Simulation summary

We ran B3LYP on tetragonal Cu<sub>2</sub>TlAlSe<sub>4</sub> (space group I-42m) and found that its theoretical maximum bandgap in the neighbourhood of the Fermi energy is 0.737 eV and its theoretical gap between the highest occupied and lowest unoccupied levels is 0.666 eV.
When trigonal CdHg<sub>3</sub>Zn<sub>4</sub>S<sub>8</sub> (space group P3m1) is calculated with r²SCAN0, the theoretical maximum bandgap in the neighbourhood of the Fermi energy is 2.129 eV and the theoretical gap between the highest occupied and lowest unoccupied levels is 2.129 eV.
Measurements on undoped Si3N4 (amorphous) find a band gap of 5.0 eV (approximate value). We ran r²SCAN+D3(BJ) on a neutral vacant Si site (Va<sub>Si</sub>) in willemite-II Si<sub>3</sub>N<sub>4</sub> (28-atom cell) and found that its theoretical maximum bandgap in the neighbourhood of the Fermi energy is 3.320 eV and its theoretical gap between the highest occupied and lowest unoccupied levels is 0.492 eV.
In the lab, undoped ZnMoO4 (wolframite, P2/c) shows a band gap of 3.22 eV. When a Ge-on-O substitution (Ge<sub>O</sub>) (2-fold site) in wolframite-type ZnMoO<sub>4</sub> (12.5% Ge) is calculated with DFT-r2SCAN (remark: doubtful), the theoretical maximum bandgap in the neighbourhood of the Fermi energy is 0.603 eV.
We ran MS2 on monoclinic Ga<sub>5</sub>AlP<sub>4</sub>As<sub>2</sub> (space group Cm) and found that its theoretical maximum bandgap in the neighbourhood of the Fermi energy is 1.757 eV and its theoretical gap between the highest occupied and lowest unoccupied levels is 1.757 eV.
We ran DFT-HSE06 on Ag substituting for Zn (next to 2 Se and 2 Te) in HgZnSeTe (space group P1) (1 in 8) and found that its theoretical maximum bandgap in the neighbourhood of the Fermi energy is 0.639 eV and its theoretical gap between the highest occupied and lowest unoccupied levels is 0.000 eV.
We ran DD-r²SCANH on a Sb-on-Se substitution (Sb<sub>Se</sub>) (next to 3 Cd and 1 Mg) in tetragonal MgCd<sub>6</sub>ZnSe<sub>8</sub> (space group P-42m) (1 in 16) (remark: doubtful) and found that its theoretical maximum bandgap in the neighbourhood of the Fermi energy is 0.641 eV, its net spin magnetisation per cell is 1 μ_B and its maximum spin magnetic moment on a single atom is 0.448 μ_B.
We ran DFT-HSE06 on a C-on-As substitution (C<sub>As</sub>) in orthorhombic Al<sub>3</sub>BP<sub>3</sub>As (space group Pmm2) (1 in 4) and found that its theoretical maximum bandgap in the neighbourhood of the Fermi energy is 1.341 eV and its theoretical gap between the highest occupied and lowest unoccupied levels is 0.000 eV.
We ran DFT-HSE06 on Mn substituting for In in TlSe-type InGaTe2 (space group I4/mcm) (1 in 8) (remark: doubtful: the moment doesn't fit the electron count, so bands are partly filled on this k-mesh) and found that its theoretical maximum bandgap in the neighbourhood of the Fermi energy is 0.253 eV, its theoretical gap between the highest occupied and lowest unoccupied levels is 0.000 eV, its net spin magnetisation per cell is 5.75 μ_B and its maximum spin magnetic moment on a single atom is 5.223 μ_B.
We ran DFT-PBEsol on a Cl-on-S substitution (Cl<sub>S</sub>) (next to 1 Cr and 2 In) in a sheet of InCrS<sub>3</sub> (1 in 12) and found that its theoretical maximum bandgap in the neighbourhood of the Fermi energy is 0.370 eV and its theoretical gap between the highest occupied and lowest unoccupied levels is 0.229 eV.
As measured, MgSiO3 (enstatite, Pbca) has a band gap of 8.8 eV (300 K, normal-incidence specular reflectance). We ran TASK on akimotoite (MgSiO3) (space group R-3) and found that its theoretical maximum bandgap in the neighbourhood of the Fermi energy is 8.865 eV and its theoretical gap between the highest occupied and lowest unoccupied levels is 8.865 eV.
We ran DD-RSH-CAM on a neutral vacant O site (Va<sub>O</sub>) (next to 1 Sn and 2 Zn) in monoclinic Zn<sub>4</sub>HfSnO<sub>8</sub> (space group P2/m) (28-atom cell) and found that its theoretical maximum bandgap in the neighbourhood of the Fermi energy is 3.699 eV and its theoretical gap between the highest occupied and lowest unoccupied levels is 3.699 eV.
When an isolated sheet of HfPtS<sub>3</sub>Se is calculated with GW (G₀W₀@r²SCAN), the theoretical maximum bandgap in the neighbourhood of the Fermi energy is 2.370 eV and the theoretical gap between the highest occupied and lowest unoccupied levels is 2.370 eV.
We ran DFT-PBEsol on tetragonal Br4 Cl2 Cs2 Ru1 (space group I4/mmm, #139) and found that its theoretical maximum bandgap in the neighbourhood of the Fermi energy is 0.921 eV and its theoretical gap between the highest occupied and lowest unoccupied levels is 0.000 eV.
When a H-on-F substitution (H<sub>F</sub>) (7-fold site) in rhombohedral SrAg<sub>6</sub>F<sub>8</sub> (space group R-3) (1 in 16) is calculated with DFT (LDA), the theoretical maximum bandgap in the neighbourhood of the Fermi energy is 1.313 eV and the theoretical gap between the highest occupied and lowest unoccupied levels is 1.313 eV.
In experiments on AgCd2GaS4 (Pmn21), the band gap is 2.28 eV (single crystal, 297 K, optical absorption edge). When AgCd2GaS4 (space group Pmn21) is calculated with optB88-vdW, the theoretical maximum bandgap in the neighbourhood of the Fermi energy is 1.229 eV and the theoretical gap between the highest occupied and lowest unoccupied levels is 1.229 eV.